With HSE06, we obtain for the (110) surface of chromium tantalate (CrTaO4) (I4_1md) (7.0 Å slab) a calculated band gap Eg of 3.59 eV. Experiment gives bulk CrTaO4 (alloy, P42/mnm) a band gap of 2.82 eV (UV-vis diffuse reflectance).
With PBEsol, we obtain for D022 tantalum trialuminide (100) (3.8 Å slab) a calculated band gap Eg of 0.00 eV. Measurements on bulk TaAl3 (I4/mmm) find a band gap of 0 eV (metallic, no gap).
With HSE06@PBE, we obtain for GeSiO4 (010) (Cmmm) (12.3 Å slab) a calculated band gap Eg of 4.23 eV.
Calculations on AgCu3O2 (0001) (R-3m) (12.5 Å slab) with LDA yield a calculated band gap Eg of 0.78 eV.
With PBEsol, we obtain for CaMg2Sb2 (0001) (P-3m1) (7.5 Å slab) a calculated band gap Eg of 1.43 eV.
Calculations on LuScTaNbO8 (P2) with PBE yield a calculated band gap Eg of 3.67 eV.
Calculations on a (001) film of Sr2FeO4 (~12 Å thick, indexed on the ordered crystal's axes, outermost Sr replaced by Cd) with PBE yield a calculated band gap Eg of 0.00 eV.
With HSE06@PBE, we obtain for BiSbI6 (P312) a calculated band gap Eg of 2.50 eV.
With LDA, we obtain for ScAl2In3N6 (P2/m) a calculated band gap Eg of 0.89 eV.
With PBE, we obtain for Li4AgCl5 (100) (I4/mmm) (5.6 Å slab) a calculated band gap Eg of 1.38 eV.
With HSE06@PBE, we obtain for ZrSiC2 (R3m) a calculated band gap Eg of 1.83 eV.
With HSE06, we obtain for the (100) surface of K4NaCl5 (C2/m) (19.1 Å film) a calculated band gap Eg of 4.69 eV.
With r²SCAN+rVV10, we obtain for IrCoGeSi (100) (P2_1) (13.8 Å slab) a calculated band gap Eg of 0.00 eV.
Calculations on the (0001) surface of InGaO3 (R-3) (14.1 Å film) with PBE0@PBE yield a calculated band gap Eg of 4.06 eV. Measurements on bulk InGaO3 (β-Ga2O3 type, C2/m) find a band gap of 3.3 eV (approximate).
With HSEsol, we obtain for MgCo2O4 (Cmcm) a calculated band gap Eg of 2.83 eV.
Calculations on a (001) film of rubidium bromide (RbBr) (about 10 Å thick, with silver in place of the outermost rubidium) with HSE06 yield a calculated band gap Eg of 2.62 eV.